Simulation summary

vdW-DF-cx gives Ga4 K4 S1 Se7 in P3m1, No. 156 an electronic DOS in a window of about ±0.4 eV centered on the Fermi energy of 0.923 states/eV per atom.
GGA-PBEsol gives Al1 In2 N4 Sc1 in Pm, No. 6 (+1% biaxial strain parallel to (100)) an a-axis lattice constant of 5.831 angstrom, a lattice constant b of 3.418 angstrom, a c of 5.991 angstrom, a mass per unit volume of 5.300 g/cm^3, a mean nearest-neighbour distance of 2.007 angstrom and a shortest Al–X distance (X in the first shell) of 1.908 angstrom.
MACE-MPA-0 (machine-learned potential) predicts that ZnIn2Se4 (zinc indium selenide) in Aem2, No. 39 has a volume per atom of 28.5 Å3/atom. In experiments on ZnIn2Se4 (I-4), the volume is 26.60 Å³/atom (diffraction).
GGA-PBEsol gives Mo6 W1 in R-3, No. 148 (-3% equibiaxial strain in (0001), other strain components zero) a mean nearest-neighbour distance of 2.640 angstrom, a shortest Mo–X distance (X in the first shell) of 2.639 angstrom and a largest Mo–ligand distance in the first coordination shell of 2.716 angstrom.
DFT-LDA gives Al4 As3 P1 in I-42m, No. 121 an E_form of -0.50 eV atom⁻¹.
GGA-PBEsol predicts that B2 Fe1 Ni1 in Amm2, No. 38 has an electronic DOS in a window of about ±0.2 eV centered on the Fermi energy of 0.456 states/eV per atom, an average vF of 3.009 10⁵ m/s, a near-EF spin polarization of 5.86 % and a largest local magnetic moment (spin contribution) of 0.946 μB.
GGA-PBE predicts that B-phase vanadium dioxide has an electronic DOS in a window of about ±0.4 eV centered on the Fermi energy of 0.418 states/eV per atom, a near-EF spin polarization of 92.46 % and a largest local magnetic moment (spin contribution) of 1.161 μB.
r2SCAN meta-GGA predicts that Ni (nickel) has a volume per atom of 10.5 Å3/atom. Experiment gives it a volume of 10.94 Å³/atom (293 K, diffraction).
HSEsol gives Hf1 Mo1 O5 in I4mm, No. 107 (under 5 GPa) a computed band gap Eg of 2.32 eV.
GGA-PBE predicts that Mo1 Si6 W2 in C222, No. 21 (+1.5% strain applied along the [100] axis) has a computed band gap Eg of 0.00 eV.
GGA-PBE predicts that Al3 Ga1 O6 in R3, No. 146 (remark: doubtful) has an orientationally averaged effective hole mass (harmonic average) of 1.766 m_e.
PBE+D3(BJ) gives SnSb (tin antimonide) in P4/mmm, No. 123 (ε = +1.5% along [110], all other strain components zero) an electronic DOS in a window of about ±0.2 eV centered on the Fermi energy of 0.551 states/eV per atom and an axial stress under uniaxial loading (tensile positive) of 1.287 GPa.
GGA-PBE gives LaRuSi in P4/nmm an electronic DOS in a window of about ±0.2 eV centered on the Fermi energy of 0.710 states/eV per atom.
rSCAN gives C2 K2 Pd1 in P-3m1, No. 164 (-1.2% strain applied along the [0001] axis) a volume per atom of 23.4 Å3/atom.
SevenNet-0 (machine-learned potential) predicts that Cr1 N3 Nb1 Ti1 in P3m1, No. 156 has a volume per atom of 9.9 Å3/atom.
r²SCAN+SOC gives O6 Pb2 Sn1 Ti1 in Fm-3m, No. 225 (under 3 GPa) a K0 of 195 GPa.
GGA-PBEsol predicts that Co2 Ge1 S2 Se1 in P21, No. 4 (+2.4% biaxial strain parallel to (010)) (remark: doubtful: the gap is so narrow that the bands may be crossed or inverted) has a computed band gap Eg of 0.10 eV.
GGA-PBEsol gives Al5 As4 P1 in R3m, No. 160 (+1% equibiaxial strain in (0001), other strain components zero) a frequency of the lowest Γ-point optical mode (negative values denote imaginary frequencies) of 52.15 cm⁻¹, an average high-frequency dielectric constant of 9.397 and a long-wavelength refractive index n∞ averaged over polarisation directions of 3.065.
GGA-PBEsol gives Bi3 La1 O8 in Cm, No. 8 an electron band mass of 2.09 m_e.
GW (G0W0@PBE) gives wurtzite beryllium oxide in P63mc, No. 186 (-3% strain applied along the [0001] axis) a computed Eg^dir of 10.39 eV. Measurements on unstrained BeO (P63mc) find a band gap of 10.4 eV.
PET-OMAD-S (machine-learned potential) predicts that orthorhombic cesium lead bromide (+2.4% equibiaxial strain in (001), other strain components zero) has a strain energy Es of 4.040 meV per atom and a ⟨σ∥⟩ (tension positive) of 0.680 GPa.
GGA-PBE predicts that Nb1 O4 W1 in Cmmm, No. 65 (under 4 GPa) has an a-axis lattice constant of 6.991 angstrom, a lattice constant b of 7.053 angstrom, a c of 2.776 angstrom, a mass per unit volume of 8.267 g/cm^3, a mean nearest-neighbour distance of 1.994 angstrom and a shortest W–X distance (X in the first shell) of 1.959 angstrom.
PBE+D3(BJ) gives Ga1 In3 Te4 in P3m1, No. 156 (remark: doubtful: the gap is so narrow that the bands may be crossed or inverted) a computed Eg^dir of 0.154 eV.
optB86b-vdW gives Se1 Te1 W1 in P-3m1, No. 164 (P-3m1 site ordering, fraction of unlike pairs = 25%) (remark: doubtful: it includes the strain energy of another functional's geometry) an E_form of -0.26 eV atom⁻¹.
r2SCAN meta-GGA predicts that Cd6 S3 Se2 Te1 in Cm, No. 8 (+1% biaxial strain parallel to (001)) has an a-axis lattice constant of 16.03 angstrom, a lattice constant b of 4.349 angstrom, a c of 10.09 angstrom, a mass per unit volume of 5.176 g/cm^3, a mean nearest-neighbour distance of 2.606 angstrom and a shortest S–X distance (X in the first shell) of 2.556 angstrom.
PET-OMat-S (machine-learned potential) predicts that Mo1 P5 V4 in R-3m, No. 166 (under 8 GPa) has a volume per atom of 13.5 Å3/atom.
GGA-PBE gives F3 N3 Y4 in P2/m, No. 10 an a-axis lattice constant of 6.356 angstrom, a lattice constant b of 3.689 angstrom, a c of 6.600 angstrom, a mass per unit volume of 4.878 g/cm^3, a mean nearest-neighbour distance of 2.258 angstrom and an angle β between the conventional lattice vectors a and c of 90.77 °.
GGA-PBEsol gives Sr2ZnMoO6 in Fm-3m a computed Eg^dir of 2.336 eV.
GGA-PBE predicts that Cd1 Mn2 S4 Zn1 in Pm, No. 6 (remark: not the ground state) has an average of the 4 shortest interatomic distances from the S site of 2.450 angstrom.
GGA-PBEsol predicts that Nb1 O6 Rb2 Ta1 in P4/mmm, No. 123 has an E_form of -2.63 eV atom⁻¹.
SevenNet-l3i5 (machine-learned potential) gives Ca1 O6 Sc2 Zr1 in I-42m, No. 121 an E_form of -3.14 eV atom⁻¹.
HSE06 hybrid DFT predicts that Ge1 Si2 in P-3m1, No. 164 has a computed band gap Eg of 1.16 eV.